First-principles data

| Crystal | Symmetry | System | Theory | Remark | Result | experimental value |
|---|---|---|---|---|---|---|
| Co$_{3}$Ga$_{2}$ | P4/mmm | (110) face, 7.9 Å thick film | HSE03 | - | calculated electronic band gap 0.00 eV | - |
| americium phosphide (AmP) | Fm$\bar{3}$m | (110) face, 6.0 Å thick film | PBEsol+SOC | - | γ$_{surf}$ 1.51 J m⁻² | - |
| AlCoIrPt | P4mm | (110) face, 5.9 Å thick film | HISS | - | net spin moment 0.68 μ_B/atom | - |
| Cs$_{4}$H$_{12}$Ni$_{2}$PdPt | C2/m | - | DFT-PBEsol | - | density of electronic states g(E) within roughly 0.4 eV on either side of the Fermi level 0.154 states/eV per atom; mixing enthalpy with respect to P$\bar{3}$m1 Cs$_{2}$PdNiH$_{6}$ and P$\bar{3}$m1 Cs$_{2}$PtNiH$_{6}$ 5.504 meV atom⁻¹ | - |
| BaO$_{6}$RhSb | P312 | - | SevenNet-l3i5 (machine-learned potential) | - | elastic constant C$_{44}$ 33.61 GPa; ν$_{H}$ 0.317 | - |
| VRh3 | Pm-3m | Na substituting for V, 1 in 8 | DFT-HSE06 | - | substitution energy E$_{sub}$ 2.98 eV | - |
| Hf$_{2}$P$_{2}$Pd | P6$_{3}$/mmc | (10$\bar{1}$0) face, 13.5 Å thick film | DFT-PBEsol | - | γ$_{surf}$ 2.09 J m⁻² | - |
| AlC$_{2}$Zr$_{3}$ MAX phase | P6$_{3}$/mmc | O substitutional on C ($\mathrm{O_{C}}$), 6.25% O doping | BLYP | - | density of electronic states g(E) within roughly 0.4 eV on either side of the Fermi level 0.315 states/eV per atom | - |
| Pd$_{5}$Ti$_{3}$ | P4/mmm | Be substitutional on Pd ($\mathrm{Be_{Pd}}$) (next to 2 Pd and 8 Ti), 5% Be doping | DFT-r2SCAN | - | density of electronic states g(E) within roughly 0.4 eV on either side of the Fermi level 0.669 states/eV per atom | - |
| Pt5Cu4 | I4/mmm | (100) surface, 12.1 Å film | DFT-HSE06 | - | density of electronic states g(E) within roughly 0.2 eV on either side of the Fermi level 0.491 states/eV per atom | - |
| CoY$_{2}$Zn | P4/mmm | (110) face, 4.8 Å thick film | DFT-r2SCAN | doubtful: it includes the strain energy of another functional's geometry | γ$_{surf}$ 1.21 J m⁻² | - |
| GaInMn$_{2}$O$_{6}$ | R3 | Pb substitutional on Ga ($\mathrm{Pb_{Ga}}$), 1 out of 4 | DFT-HSE06 | - | calculated gap between the highest occupied and lowest unoccupied levels 0.000 eV; net spin magnetization integrated over the cell 31 Bohr magnetons; largest atomic spin magnetic moment 4.152 Bohr magnetons | - |
| Fe$_{4}$PdPt$_{5}$ | P4/mmm | Ni substitutional on Fe ($\mathrm{Ni_{Fe}}$) (site 2 of 2), 25% Ni doping | r²SCAN+SOC | - | density of electronic states g(E) within roughly 0.4 eV on either side of the Fermi level 0.814 states/eV per atom; net spin magnetization integrated over the cell 12.44 Bohr magnetons; largest atomic spin magnetic moment 3.282 Bohr magnetons; maximum magnitude of the site-projected orbital moment 0.072 Bohr magnetons | - |
| Al$_{2}$Ge$_{4}$Sr$_{3}$ | C2/m | - | vdW-DF-cx | - | calculated electronic band gap 0.00 eV | - |
| In6Al2N5P3 | Cm | neutral N interstitial, 32-atom cell | DFT-r2SCAN | - | max. displacement of host atoms 0.494 Å | - |
| ThCr2Si2-type Fe$_{2}$Ge$_{2}$Tb | - | - | DFT-PBEsol | - | heat of formation -0.53 eV/atom | - |
| Bi$_{2}$PtSe | R$\bar{3}$m | Cl substitutional on Se ($\mathrm{Cl_{Se}}$), 1 out of 7 | DFT-r2SCAN | - | unit-cell edge length a 4.023 Å; lattice constant c 21.85 Å; doped-site bond distance d$_{avg}$, averaged over the 6 nearest neighbours 3.196 Å; volume change per atom 0.464 % | - |
| Au$_{2}$CuPd$_{5}$ | Pbam | - | DFT-r2SCAN | - | unit-cell edge length a 5.579 Å; lattice parameter b 11.15 Å; lattice constant c 3.902 Å | - |
| SnGe2Si5 | Pmm2 | As substituting for Ge (site 2 of 2), 1 in 8 | DFT (LDA) | doubtful: it includes the strain energy of another functional's geometry | substitution energy E$_{sub}$ 0.42 eV | - |
| C$_{5}$GeSi$_{4}$Sn$_{2}$ | P2 | neutral Sn self-interstitial ($\mathrm{Sn_{i}}$), supercell of 48 atoms | DFT-HSE06 | - | calculated largest gap near E$_{F}$ 0.229 eV; calculated gap between the highest occupied and lowest unoccupied levels 0.229 eV | - |
| Ga$_{4}$Mn$_{3}$ | R$\bar{3}$m | (10$\bar{1}$1) face, 10.6 Å thick film | HISS | doubtful: it includes the strain energy of another functional's geometry | γ$_{surf}$ 0.52 J m⁻² | - |
| rubidium aluminate (RbAlO$_{2}$) | I$\bar{4}$2d | - | DFT-PBEsol | - | volume 15.3 Å^3/atom | RbAlO2 (Fd-3m): volume 15.47 Å³/atom (diffraction) |
| magnesia (MgO) | P6$_{3}$mc | (11$\bar{2}$0) face, 8.1 Å thick film | BEEF-vdW | - | γ$_{surf}$ 1.40 J m⁻² | MgO (Fm-3m): mean surface energy 1.04 J/m² (total surface energy, extrapolated to 0 K, heat of solution) |
| HfCoSi | I4/mmm | (100) surface, 9.2 Å film | DFT-PBEsol | - | WF 4.26 eV | - |